Simulation summary

## AgSnGaF6 [P3, no. 143]
r²SCAN results
remark: doubtful: two programs disagree under PBEsol
lattice parameter c: 4.552 Å
avg. NN distance rNN: 2.014 Å

## AcAg2BSe4 [I222]
GGA-PBEsol results
Debye temperature from elastic constants: 214.9 K

## Cd5HgTe6 [P3m1, no. 156]
GGA-PBEsol results
remark: doubtful: the gap is so narrow that the bands may be inverted
CBM effective mass: 0.03 m₀

## Fr2Li3I4Br [C2/m, no. 12]
PET-MAD-S 1.6+D3(BJ) (machine-learned potential) results
bulk modulus: 15 GPa

## TaOsRh2 [P4/mmm, no. 123]
r²SCAN results
near-Fermi-level density of states (DOS, window half-width ≈ 0.2 eV): 0.690 states/eV per atom
mean Fermi velocity ⟨vF⟩: 5.031 10⁵ m/s

## TiTaCo2Si2 [Amm2, no. 38], -1.2% biaxial strain in the (010) plane
GGA-PBEsol results
remark: without LO-TO splitting
highest phonon wavenumber at q = 0 (without LO–TO splitting): 431 cm^-1

## RbKCdO2 [I4mm, no. 107]
r²SCAN results
hole conductivity effective mass (directional harmonic mean): 2.129 m₀

## AuSn2 [Pnnm], +4.5% biaxial strain in the (010) plane, other dimensions held
HSE results
near-Fermi-level density of states (DOS, window half-width ≈ 0.2 eV): 0.329 states/eV per atom
total energy per atom referenced to zero strain: 40.08 meV per atom
average in-plane normal stress (+ tensile, − compressive): 4.918 GPa

## NbMoRhAl5 [Pmm2, no. 25]
DFT-LDA results
near-Fermi-level density of states (DOS, window half-width ≈ 0.2 eV): 0.562 states/eV per atom

## chalcopyrite CuGaS2 [I-42d], -1% uniaxial strain along [110]
HISS+SOC results
remark: without LO-TO splitting
highest phonon wavenumber at q = 0 (without LO–TO splitting): 383 cm^-1
experiment: unstrained CuGaS2 (chalcopyrite, I-42d): highest zone-centre phonon 372 cm⁻¹ (Raman spectroscopy)

## TiTa2W3 [P4/mmm, no. 123]
HSE results
formation energy: 0.01 eV/atom

## H2InI5 [P1, no. 1]
r2SCAN+D3(BJ)+SOC results
calculated minimum direct band gap: 2.433 eV

## Ba2SrIn4O9 [R32]
r²SCAN results
ω_max(Γ) of the simulation cell: 653.5 cm^-1

## ilmenite-type MnSnO3 [R-3]
r²SCAN results
remark: not the ground state
frequency of the lowest Γ-point optical mode (negative values denote imaginary frequencies): 136.2 cm^-1

## YAgSSe [Cmm2]
GGA-PBEsol results
remark: doubtful
static dielectric constant: 18.4

## IrPt3 [I4/mmm, no. 139]
GGA-PBEsol results
formation energy: 0.07 eV/atom

## PdZnSb2 [P-3m1, no. 164]
SevenNet-l3i5 (machine-learned potential) results
bulk modulus: 72 GPa

## Zn7Se6Te [Imm2, no. 44]
PBEsol+D3(BJ) results
hole conductivity effective mass (directional harmonic mean): 0.281 m₀

## ordered Cd0.25Zn0.75Se [Pm, no. 6]
PBEsol+D3(BJ) results
atomic volume: 23.5 Å³/atom

## ordered Mg0.75Zn0.25S [I-42m, no. 121]
GGA-PBEsol results
remark: without LO-TO splitting
highest phonon wavenumber at q = 0 (without LO–TO splitting): 350 cm^-1

## LaAu2Si2 [I4/mmm, no. 139]
PET-OMat-S (machine-learned potential) results
atomic volume: 19.8 Å³/atom
experiment: volume 19.15 Å³/atom (diffraction)

## ordered Mg0.5Hg0.5S [R3m, no. 160], at 3 GPa
PBEsol0 results
calculated bandgap: 2.40 eV

## NiCoS2 [P-4m2, no. 115], +1.5% uniaxial strain along [100]
optB88-vdW results
near-Fermi-level density of states (DOS, window half-width ≈ 0.4 eV): 1.039 states/eV per atom
max. atomic spin moment ms: 1.240 Bohr magnetons

## CaSnS2 [P4/mmm, no. 123], -3% biaxial strain in the (001) plane
SevenNet-0 (machine-learned potential) results
total energy per atom referenced to zero strain: 15.80 meV per atom
average in-plane normal stress (+ tensile, − compressive): -3.760 GPa